DFT results

formula  space group  experimental value  method  result
Lu1 Pr1 Se3  No. 63  a = 4.005, b = 12.996, c = 9.865 Å (single crystal, 193 K, single-crystal X-ray diffraction, on the paper's own axes)  revPBE+D3  lattice parameter along the a axis 3.989 Å; b lattice parameter 12.868 Å; c lattice constant 9.897 Å
defect chalcopyrite HgIn2Te4  -  a = 6.206 Å (tetragonal, chalcopyrite type)  RPBE  lattice parameter along the a axis 6.572 Å; c lattice constant 12.926 Å
cubic Laves phase HfZn2  -  a = 7.32 Å (experimental value quoted from Drašner and Blažina)  HSE06+D3  lattice parameter along the a axis 7.230 Å
Fe1 La4 Sb2 Se10  No. 57  a = 15.596, b = 7.869, c = 13.96 Å (293 K, diffraction, on the paper's own axes)  HSE06 hybrid DFT  lattice parameter along the a axis 15.636 Å; b lattice parameter 7.951 Å; c lattice constant 13.962 Å